DFT (r2SCAN) gives Mg2In4AlZnSn4 (#23) (-1.5% biaxial strain in (010), no Poisson relaxation) (remark: doubtful) an electronic DOS in a window of about ±0.4 eV centered on the Fermi energy of 0.331 states/eV per atom and a strain-induced change in total energy of 4.031 meV per atom.
DFT-PBEsol gives alpha-cristobalite GeO2 (#92) an electron band mass of 0.45 m_e.
MACE-MPA-0 (machine-learned potential) gives YRu4Si6 (I-42m) (-3% uniaxial strain along [110]) an average volume per atom of 16.4 Å^3/atom.
DFT (r2SCAN) predicts that LiAgScAlS4 (#82) (at the lattice parameters of LiAgAlGaS4) has a B0 of 65 GPa.
PBEsol+D3 predicts that Ga2SSe2 (#164) has an electronic DOS in a window of about ±0.2 eV centered on the Fermi energy of 0.305 states/eV per atom.
OFR2 gives MnFe4PdNi2 (#47) (remark: doubtful: it includes the strain energy of another functional's geometry) a ΔEf of 0.05 eV atom⁻¹.
hybrid DFT (HSE06) gives AgPd2Zn (#123) (initialized in the P4/mmm phase) a transverse sound velocity vt of the polycrystalline aggregate of 2.057 km s⁻¹ and a Debye temperature from elastic constants of 277.6 K.
PET-OMat-S (machine-learned potential) predicts that WNi (#51) (remark: without LO-TO splitting) has a highest phonon wavenumber at q = 0 (without LO–TO splitting) of 244 cm^-1.
hybrid DFT (HSE06) gives Pd2AgCu2In (#187) (at 12 gigapascals) a theoretical bandgap energy of 0.00 eV.
DFT-PBEsol gives ilmenite-type ZnSnO3 (+1% [0001] uniaxial strain, lateral dimensions fixed) a theoretical Eg (direct) of 1.430 eV. In the lab, unstrained ZnSnO3 (R-3) shows a band gap of 3.7 eV (powder, optical absorption).
r²SCAN+rVV10 predicts that Ni2AsI (#160) has an electronic DOS in a window of about ±0.2 eV centered on the Fermi energy of 1.094 states/eV per atom and a mean Fermi velocity ⟨vF⟩ of 2.571 10⁵ m/s.
DFT (LDA) gives Ta2Pt3S6Se4 (#156) an electronic DOS in a window of about ±0.4 eV centered on the Fermi energy of 0.289 states/eV per atom.
DFT (r2SCAN) gives Cu4InAl (C2/m) an electronic DOS in a window of about ±0.2 eV centered on the Fermi energy of 0.211 states/eV per atom, a Voigt–Reuss–Hill shear modulus of 50.42 GPa, a Young's modulus (Voigt–Reuss–Hill average) of 133.9 GPa, a Poisson's ratio (Voigt–Reuss–Hill average) of 0.328, a longitudinal wave speed cL in a polycrystal of 4.935 km s⁻¹ and a transverse sound velocity vt of the polycrystalline aggregate of 2.495 km s⁻¹.
PBEsol+DMFT predicts that Ag3Mn3VS8 (R-3m) has a largest long-lived d-shell local moment in the paramagnetic state of 3.545 μ_B and a largest instantaneous d-shell moment m_inst of 3.731 μ_B.
DFT-PBEsol predicts that YIrGe2 (#63) (at 3 gigapascals) has an average volume per atom of 18.6 Å^3/atom.
PET-MAD-S 1.6 (machine-learned potential) predicts that Mg2GaAl2 (P2/m) has a lowest optical phonon frequency at Γ (imaginary shown as negative) of 58.39 cm^-1.
PBEsol+DMFT gives VPt3 (#221) (+1% (001) biaxial strain) a largest long-lived d-shell local moment in the paramagnetic state of 1.315 μ_B, a largest instantaneous d-shell moment m_inst of 2.195 μ_B and a quasiparticle mass enhancement factor m*/mb of 2.057.
PET-OMat-S (machine-learned potential) gives BeSiP2 (#38) a Voigt–Reuss–Hill shear modulus of 61.65 GPa, a Young's modulus (Voigt–Reuss–Hill average) of 149.7 GPa, a Poisson's ratio (Voigt–Reuss–Hill average) of 0.215, a longitudinal wave speed cL in a polycrystal of 8.336 km s⁻¹, a transverse sound velocity vt of the polycrystalline aggregate of 5.025 km s⁻¹ and a Debye temperature from elastic constants of 645.4 K.
CHGNet 0.3.0 (machine-learned potential) gives YCr2Ge2 (#139) (at 7.5 gigapascals) an average volume per atom of 15.7 Å^3/atom.
MACE-MPA-0 (machine-learned potential) predicts that ScNb2O6 (#4) has a ΔEf of -2.97 eV atom⁻¹.
PET-OMat-S (machine-learned potential) gives Sc3IrZn2 (#139) (I4/mmm chemical order, 67% hetero-pairs) an average volume per atom of 18.0 Å^3/atom.
DFT-PBEsol gives Sr2Si3 (#63) (-1.2% (001) biaxial strain) an average volume per atom of 23.7 Å^3/atom.
DFT-PBEsol gives Zr2GeC MAX phase (+0.75% (0001) biaxial strain) an electronic DOS in a window of about ±0.2 eV centered on the Fermi energy of 0.360 states/eV per atom, a strain-induced change in total energy of 1.591 meV per atom and a mean in-plane stress σ∥ (positive = tensile) of 2.021 GPa.
PET-OMat-S (machine-learned potential) gives Pt2Pb3Se3Te2 (#166) a Voigt–Reuss–Hill shear modulus of 24.57 GPa, a Young's modulus (Voigt–Reuss–Hill average) of 64.90 GPa, an elastic constant C11 of 99.50 GPa, an elastic constant C12 of 38.88 GPa, an elastic constant C13 of 50.31 GPa and an elastic constant C33 of 69.34 GPa.